Simulation summary

Compound; Symmetry; System; Theory; Remark; Result; experiment
Li2TaNbO6; R-3; +1.6% biaxial strain in the (0001) plane, other dimensions held; TPSS; -; directional harmonic mean hole mass ⟨1/mh*⟩⁻¹ 1.819 mₑ; -
L12 Pd3Fe; Pm-3m; -; WC; -; net spin moment 1.06 Bohr magnetons per atom; saturation moment per atom 1.09 μB (experimental moment per formula unit)
CdZnTe2; P-4m2; +2.4% biaxial strain in the (110) plane, other dimensions held; PET-OMat-S (machine-learned potential); without LO-TO splitting; maximum zone-center phonon frequency (no LO-TO splitting) 152 cm-1; -
LiNbF₆; R3̄, #148; -; PBE; -; calculated band gap 5.51 eV; -
LiAlTe₂; I4̄2d, #122; -; r²SCAN; -; melting point 1110 K; -
VSnSe₄; P3̄m1, #164; moments aligned ferromagnetically; rSCAN; -; net spin moment 0.18 Bohr magnetons per atom; -
Y₃TaO₇; C222₁, #20; +1% axial strain in the [010] direction; PBEsol; -; "maximum distance from Ta to its first-shell neighbors 2.025 Å; mean strain normal to the load axis -0.261 %"; -
MoAs; P6₃/mmc, #194; -; PBEsol; -; mean density of states in a window of roughly ±0.2 eV centred on EF 0.480 states/eV per atom; -
rhombohedral KNbO3; R3m; +2% uniaxial strain along [0001]; LDA; -; V/N 12.5 Å³ per atom; unstrained KNbO3 (P4mm): volume 12.98 Å³/atom (diffraction)
ordered Mg₀.₅Zn₀.₅O; R3m, #160; (101̄0) plane strained biaxially by -1.5%; PET-OMAD-S (machine-learned potential); -; "strain-induced change in total energy 3.110 meV per atom; average of the two in-plane principal stresses (tension taken as positive) -2.755 GPa"; -
Zn₃In₂S₆; P3m1, #156; (0001) plane strained biaxially by +1.2%; HSE06@PBE; -; calculated band gap 1.20 eV; unstrained Zn3In2S6 (P3m1): band gap 2.74 eV (powder, diffuse reflectance)
SnO; Cmc2₁, #36; -; rev-vdW-DF2; -; "unit-cell edge length a 4.600 Å; unit cell dimension b 5.157 Å; unit-cell parameter c 12.13 Å; density 6.217 g/cc; average nearest-neighbor distance ⟨dNN⟩ 2.162 Å; shortest interatomic distance involving Sn 2.162 Å"; "a = 5, b = 5.72, c = 11.12 Å (diffraction, on the paper's own axes); SnO (tP4, P4/nmm): density 6.45 g/cm³"
SnHfSi₂O₈; C2, #5; -; PBE; -; formation energy -2.56 eV atom⁻¹; -
W₃GeSi₅; Fmm2, #42; (001) plane strained biaxially by +3%; PBEsol; -; V/N 14.3 Å³ per atom; -
MnZrO₂Br₂; Pmm2, #25; -; rev-vdW-DF2; -; V/N 20.6 Å³ per atom; -
AlB₂P₂Sb; P3m1, #156; -; PET-OMat-S+D3(BJ) (machine-learned potential); without LO-TO splitting; maximum zone-center phonon frequency (no LO-TO splitting) 722 cm-1; -
hcp Ni; P6₃/mmc, #194; (0001) plane strained biaxially by +3%; EAM (force field); without LO-TO splitting; maximum zone-center phonon frequency (no LO-TO splitting) 328 cm-1; -
BaSnZr₂O₆; Cmcm, #63; -; PBE; -; V/N 15.0 Å³ per atom; -
HfAl; P4/mmm, #123; -; PBEsol; without LO-TO splitting; maximum zone-center phonon frequency (no LO-TO splitting) 278 cm-1; -
ordered PbS₀.₅Se₀.₂₅Te₀.₂₅; Pm, #6; -; rev-vdW-DF2; -; V/N 29.7 Å³ per atom; -
Ga4PAs2Sb; Pmm2; -; PBEsol; -; "shear modulus (VRH average) 41.66 GPa; Young's modulus (Voigt–Reuss–Hill average) 103.7 GPa; Poisson's ratio (Voigt–Reuss–Hill average) 0.244; estimated Vickers hardness (empirical correlation) 6.291 GPa; vL (polycrystal) 4.876 km/s"; -
GeCSi2O8; P3; -; PBE; -; V/N 14.1 Å³ per atom; -
RuNiCu; I4mm, #107; fixed CoNiCu cell; SCAN; -; "mean density of states in a window of roughly ±0.2 eV centred on EF 1.022 states/eV per atom; mean magnitude of the group velocity on the Fermi surface 3.343 10⁵ m/s"; -
Ag2ZnGeS4; I-4; -0.75% biaxial strain in the (001) plane; LDA; -; calculated band gap 0.80 eV; unstrained Ag2ZnGeS4 (phase not stated): band gap 2.5 eV (powder)